DFT results

With r2SCAN, we obtain for RuCr8 (No. 139) (ε_biax = +3% in the (001) plane) an electronic DOS in a window of about ±0.2 eV centered on the Fermi energy of 0.932 states/eV per atom, an elastic strain energy of 35.52 meV/atom and an average of the two in-plane principal stresses (tension taken as positive) of 15.42 GPa. Calculations on TlC4O2F2 (P-1) with r2SCAN yield a cell length a of 3.655 angstrom, a lattice parameter b of 6.783 angstrom, a c of 10.16 angstrom, a ρ_calc of 4.463 g/cm3, a ⟨dNN⟩ of 1.483 angstrom and a shortest center-to-vertex distance in the Tl coordination polyhedron of 2.780 angstrom. When it is measured, a = 3.718, b = 6.76, c = 10.202 Å (293 K, X-ray diffraction, on the paper's own axes). Calculations on BiCu2LaO2Se2 (No. 35) with M05 yield a theoretical smallest direct gap of 2.699 eV and a median optical excitation energy of 6.886 eV. Calculations on ZnCuNiSr (No. 160) with MACE-MPA-0 (machine-learned potential) yield a Hill shear modulus of 25.25 GPa, a VRH Young's modulus of 64.21 GPa, a single-crystal elastic constant C11 of 120.5 GPa, a single-crystal elastic constant C12 of 46.44 GPa, a single-crystal elastic constant C13 of 11.12 GPa and a single-crystal elastic constant C33 of 70.80 GPa. With r²SCAN+D3(BJ), we obtain for LaHgSbS (R-3m) (-3.6% biaxial strain in the (0001) plane) a theoretical band-gap energy of 0.21 eV. Calculations on Ga2AsTe (No. 194) with PBEsol (remark: without LO-TO splitting) yield a top zone-centre optical mode of 170 cm-1. With PBEsol, we obtain for ordered ZnGa0.5Al0.5 (No. 12) (ε_biax = -1.2% in the (001) plane) a mean atomic volume of 15.2 Å³ per atom. With HSE06, we obtain for TaHf2S2Se4 (No. 156) an electronic DOS in a window of about ±0.2 eV centered on the Fermi energy of 0.216 states/eV per atom. Calculations on Zn3HgCdO5 (No. 160) with HSE06 (remark: doubtful: it includes the strain energy of another functional's geometry) yield an enthalpy of formation of -1.10 eV/atom. With PET-OMat-S (machine-learned potential), we obtain for Al5NiCo (No. 160) (remark: without LO-TO splitting) a top zone-centre optical mode of 367 cm-1. Calculations on Zn3BeS3Se (No. 156) with PBEsol yield a ρ_calc of 4.224 g/cm3, a ⟨dNN⟩ of 2.252 angstrom, a cell length a of 3.746 angstrom, a c of 12.30 angstrom and an average of the 4 shortest interatomic distances from the Be site of 2.233 angstrom. Calculations on C6H4N2O4 (No. 14) (under 3 GPa pressure) with HSE06+D3 yield a theoretical band-gap energy of 3.21 eV.